{"compound": "Pb4GeTe5", "space_group": "#139", "system": "on the lattice of Pb4SnTe5", "method": "DSH", "calculated lowest direct bandgap [eV]": 1.001}
{"compound": "orthorhombic SiS2", "space_group": "#72", "system": "-0.5% uniaxial strain along [100]", "method": "DD-RSH-CAM", "calculated lowest direct bandgap [eV]": 5.554}
{"compound": "MgV2O6", "space_group": "#12", "system": "-3.6% uniaxial strain along [100]", "method": "r²SCAN", "remark": "doubtful: a label or description may not fit the structure that was computed", "calculated lowest direct bandgap [eV]": 3.091}
{"compound": "RbLiCdO2", "space_group": "#12", "system": "+1% biaxial strain in the (001) plane", "method": "GGA-PBEsol", "calculated lowest direct bandgap [eV]": 1.331}
{"compound": "Cd2HgSTe2", "space_group": "#156", "method": "HSE06", "calculated lowest direct bandgap [eV]": 0.433}
{"compound": "InAl2N3", "space_group": "P3m1", "method": "HSE06", "calculated lowest direct bandgap [eV]": 2.322}
{"compound": "Bi3S3O2", "space_group": "#139", "system": "+2.4% biaxial strain in the (001) plane, other dimensions held", "method": "HSE06+D3(BJ)", "calculated lowest direct bandgap [eV]": 0.854, "elastic strain energy [meV atom⁻¹]": 16.75, "avg. in-plane stress (+ = tension) [GPa]": 5.342}
{"compound": "Ca3Tl3SeS2Cl3", "space_group": "#8", "system": "-1% uniaxial strain along [100]", "method": "LDA", "calculated lowest direct bandgap [eV]": 2.671}
{"compound": "Y2ScInN4", "space_group": "#47", "method": "DD-RSH-CAM", "calculated lowest direct bandgap [eV]": 1.696}
{"compound": "SrCu2O2", "space_group": "#141", "system": "-0.8% uniaxial strain along [110]", "method": "r²SCAN", "calculated lowest direct bandgap [eV]": 2.073, "experiment": "SrCu2O2 (I41/amd): optical gap = 3.34 eV (at an unstated temperature, by spectroscopic ellipsometry, on a polycrystal)"}
{"compound": "Ga4CN2O", "space_group": "#121", "method": "sX-LDA", "calculated lowest direct bandgap [eV]": 2.503}
{"compound": "LiInTe2", "space_group": "#164", "system": "+1.5% uniaxial strain along [11-20]", "method": "HSE06", "calculated lowest direct bandgap [eV]": 1.518, "elastic strain energy [meV atom⁻¹]": 0.901, "applied uniaxial stress (σ > 0 for tension) [GPa]": 0.694, "experiment": "unstrained LiInTe2 (tetragonal, I-42d): band gap = 1.5 eV (direct)"}